Computed values

Calculations on the Ga_Si defect (site 1 of 2) in Ge2Si (P3m1, No. 156) (biaxially strained by +4.5% in the (0001) plane ({111} in cubic notation), substituted fraction 1/8) with GFN1-xTB (tight binding) yield a calculated widest band gap in the vicinity of the Fermi level of 0.205 eV and a calculated HOMO-LUMO energy gap ΔEHL of 0.000 eV.
Calculations on WMoSe4 (Pmmn, No. 59) with HSE06@PBE yield a calculated widest band gap in the vicinity of the Fermi level of 1.320 eV and a calculated HOMO-LUMO energy gap ΔEHL of 1.320 eV. As measured, Mo0.5W0.5Se2 (monolayer, P63/mmc) has an optical gap of 1.57 eV (monolayer, 300 K, photoluminescence).
Calculations on wurtzite AlAs (P63mc) with r2SCAN meta-GGA yield a calculated widest band gap in the vicinity of the Fermi level of 2.121 eV and a calculated HOMO-LUMO energy gap ΔEHL of 2.121 eV. In experiments on AlAs (cubic, F-43m), the band gap is 2.16 eV (indirect).
With HSE06@PBE, we obtain for SnSi3 (P-4m2, No. 115) a calculated widest band gap in the vicinity of the Fermi level of 0.715 eV and a calculated HOMO-LUMO energy gap ΔEHL of 0.715 eV.
With PBE+D3, we obtain for the S_As defect (site 5 of 6) in Ga2AlAs3 (Cm, No. 8) (16.7% S-doped) a calculated widest band gap in the vicinity of the Fermi level of 0.205 eV and a calculated HOMO-LUMO energy gap ΔEHL of 0.000 eV.
Calculations on a sheet of WAsBr (under +2% of biaxial strain in its plane) with HSE06 hybrid DFT yield a calculated widest band gap in the vicinity of the Fermi level of 1.487 eV and a calculated HOMO-LUMO energy gap ΔEHL of 1.487 eV.
With DFT (PBE), we obtain for the neutral W_Se defect (site 5 of 7) in WMo3SSe7 (P3m1, No. 156) (36-atom supercell) (remark: doubtful: the moment doesn't fit the electron count, so bands are partly filled on this k-mesh) a calculated widest band gap in the vicinity of the Fermi level of 0.209 eV and a calculated HOMO-LUMO energy gap ΔEHL of 0.000 eV.
Calculations on the neutral Br_I defect (next to 3 Sn) in PbSnBr2I2 (R3m, No. 160) (24-atom supercell) with PBE0@PBE yield a calculated widest band gap in the vicinity of the Fermi level of 3.457 eV and a calculated HOMO-LUMO energy gap ΔEHL of 3.457 eV.
With HSE06 hybrid DFT, we obtain for the neutral V_Te defect (next to 6 Ge) in hexagonal Ge2Bi2Te5 (P-3m1, No. 164) (36-atom supercell) a calculated widest band gap in the vicinity of the Fermi level of 0.426 eV and a calculated HOMO-LUMO energy gap ΔEHL of 0.141 eV.
With DFT (PBE), we obtain for the N_C defect (site 1 of 4) in 8H-silicon carbide (P63mc, No. 186) (4.17% N-doped) a calculated widest band gap in the vicinity of the Fermi level of 1.531 eV and a calculated HOMO-LUMO energy gap ΔEHL of 0.000 eV. Experimentally, undoped SiC (8H, P63mc) has a band gap of 2.86 eV (indirect, exciton gap).
With HSE06 hybrid DFT, we obtain for chalcopyrite silver indium selenide a calculated widest band gap in the vicinity of the Fermi level of 0.807 eV and a calculated HOMO-LUMO energy gap ΔEHL of 0.807 eV. In the lab, AgInSe2 (I-42d) shows a band gap of 1.18 eV.
With HSE06 hybrid DFT, we obtain for the Be_B defect in calcite-type gallium borate (1/8 substitution) a calculated widest band gap in the vicinity of the Fermi level of 5.193 eV, a calculated HOMO-LUMO energy gap ΔEHL of 0.417 eV, a net magnetic moment of the simulation cell (spin only) of 1 μ_B and a highest spin moment of any atom of 0.190 μ_B.